Experiment gives C8H10 (P21/c) a = 5.614, b = 14.97 Å (160 K, X-ray diffraction, on the paper's own axes). When C8H10 (space group P21/c) (at 1 GPa) is calculated with HSE06+D3, the lattice constant a is 5.348 Å, the lattice constant b is 14.10 Å, the lattice constant c is 8.581 Å, the density is 1.218 g/cm³, the mean distance to the nearest neighbour is 1.103 Å and the shortest distance from H to its first shell of neighbours is 1.080 Å. When MgPb3Sn2S6 (space group P3m1) (-1.5% biaxial strain in the (0001) plane) is calculated with DFT (r2SCAN), the lattice constant a is 4.022 Å, the lattice constant c is 20.58 Å, the density is 6.195 g/cm³, the mean distance to the nearest neighbour is 2.856 Å, the shortest distance from S to its first shell of neighbours is 2.695 Å and the longest distance from S to its first shell of neighbours is 2.982 Å. We ran DFT (r2SCAN) on CsLaO6Sn2 (space group P4/mmm) (-1% uniaxial strain along [001]) and found that its lattice constant a is 4.134 Å, its lattice constant c is 8.140 Å, its density is 7.226 g/cm³, its mean distance to the nearest neighbour is 2.211 Å, its shortest distance from Sn to its first shell of neighbours is 2.032 Å and its longest distance from Sn to its first shell of neighbours is 2.090 Å. Measurements on CuGe2P3 (phase not stated) find a density of 4.318 g/cm³. We ran DFT (r2SCAN) on CuGe2P3 (space group Cc) and found that its lattice constant a is 6.533 Å, its lattice constant b is 11.34 Å, its lattice constant c is 6.549 Å, its density is 4.373 g/cm³, its mean distance to the nearest neighbour is 2.268 Å and its β of the conventional cell is 109.2 °.